C2H5N3O3 (Cc, #9), at 4 GPa by HISS (remark: doubtful) → electron effective mass m* 1.98 m₀
CrNi4 (I4/m, #87) by rMS-RPBEl (remark: doubtful: it includes the strain energy of another functional's geometry) → formation energy from the elements 0.05 eV per atom
CdMg2O4Zn (P3m1, #156), +2.4% biaxial strain in the (0001) plane by PET-MAD-S 1.6 (machine-learned potential) → atomic volume 13.1 Å3/atom
CrCu2GaO4 (P-3m1, #164), spins parallel by N12 (remark: doubtful: the cell isn't fully relaxed) → net magnetization 0.38 μ_B/atom
Bi2SSb2Te5 (R3m, #160) by rev-vdW-DF2 → formation energy from the elements -0.20 eV per atom
Nb2Se (P4/nmm), -1% biaxial strain in the (001) plane by GFN1-xTB (tight binding) (remark: doubtful: it relaxed to a cell whose proportions differ from the given one's by over 8%) → DOS near EF (about ±0.2 eV) 1.208 states/eV per atom, energy relative to the unstrained structure 1.328 meV per atom, mean in-plane stress (negative in compression) -1.407 GPa
CuPS3 (P4_2/mnm, #136) by hybrid DFT (HSE06) → calculated bandgap 2.20 eV [experimental value: band gap 2.2 eV (298 K, UV-vis diffuse reflectance)]
alpha-CO (P213), -2.4% uniaxial strain along [001] by r2SCAN+D4 → energy relative to the unstrained structure 0.325 meV per atom, uniaxial stress (+ tensile, − compressive) -0.031 GPa